| Formula | Symmetry | Case | expt. | Method | Volume [Å³/atom] |
|---|---|---|---|---|---|
| C15 LaPt2 | Fd-3m | - | volume = 19.43 Å³/atom (diffraction) | GGA-PBEsol | 19.4 |
| trigonal Mg3S3SeZn | P3m1 | - | - | r2SCAN meta-GGA | 22.7 |
| PbSb2O6-type CaO6Sb2 | - | -4.5% isotropic strain within the (0001) plane | unstrained CaO6Sb2 (P-31m): volume = 13.27 Å³/atom (294 K, diffraction) | GGA-PBEsol | 12.9 |
| monoclinic HfS5SeSn2 | Cm | uniaxial strain ε = -3% along [001] | - | rVV10 | 23.9 |
| monoclinic Br2CdFTl | P21/m | - | - | r2SCAN+rVV10 | 26.7 |
| tetragonal CdSTe2Zn2 | I-4m2 | uniaxial strain ε = +3% along [001] | - | vdW-DF-C09 | 26.7 |
| tetragonal AlAs2In2Sb | I-4m2 | at 3 gigapascals | - | r2SCAN meta-GGA | 27.2 |
| Cu6InSn | Fm-3m | - | - | PET-OMat-S (machine-learned potential) | 14.4 |
| Sn4Si5Ge | Imm2 | - | - | GGA-PBEsol | 25.6 |
| Zr5Ru3 | P4/mmm | -0.75% uniaxial strain along [110] | - | CHGNet 0.3.0 (machine-learned potential) | 19.3 |
| tetragonal BaCaO2 | P4/mmm | - | - | r2SCAN+SOC | 18.1 |
| anti-CdI2-type OTi2 | P-3m1 | - | - | GGA-PBEsol | 11.9 |
| tetragonal NiTi2 | I4/mcm | - | NiTi2 (Fd-3m): volume = 14.94 Å³/atom (diffraction) | SCAN+rVV10 | 14.5 |
| monoclinic GeLa2Sn | Pm | - | - | HISS | 29.4 |
| Ga2SiSe | I-42d | -1% biaxial strain in the (100) plane | - | DFT-LDA | 22.4 |
| Y6Zn3AlGa2 | Immm | +3.6% uniaxial strain along [001] | - | HISS | 23.4 |